Simulation summary

LaY2B6 in R-3m, +1% biaxial strain in the (0001) plane by HSEsol -> calculated bandgap energy 0.00 eV
NiPd2Si8Ti5 in Pm, No. 6, -2% biaxial strain in the (001) plane by r2SCAN -> volume 14.0 Å³ per atom
rosiaite (O6PbSb2) by r2SCAN -> volume 14.6 Å³ per atom; vs measured: volume 14.54 Å³/atom (diffraction)
Cl3NaSn in P1, No. 1, on the lattice of AgSnCl3 by GW (G0W0@r2SCAN) -> calculated lowest direct band-gap energy E_dir 5.277 eV
CaNiBr6 in R-3 by r2SCAN (remark: doubtful: two programs disagree under PBEsol) -> longitudinal sound speed in the polycrystalline material 3.110 km s⁻¹
Zr4Au4AlGa3 in P-43m, +3% uniaxial strain along [001] by r2SCAN -> median photon energy hν for optical transitions 2.632 eV, strain energy 5.945 meV atom⁻¹, stress along the uniaxial loading direction (positive for tension) 3.114 GPa
Cs2O6RbRh in Fm-3m, No. 225, +2% biaxial strain in the (001) plane, other dimensions held by r2SCAN (remark: doubtful: the average over energy may be far from the value at the Fermi level itself, and can even change the other way) -> density of states within about 0.2 eV of the Fermi energy 1.351 states/eV per atom
EuRuAs in P4/nmm by rVV10 -> density of states within about 0.2 eV of the Fermi energy 1.361 states/eV per atom, spin polarization near the Fermi level 43.39 %, Voigt–Reuss–Hill shear modulus 42.37 GPa, Hill-averaged Young's modulus 106.6 GPa, elastic stiffness coefficient c11 147.4 GPa, elastic stiffness coefficient c12 53.19 GPa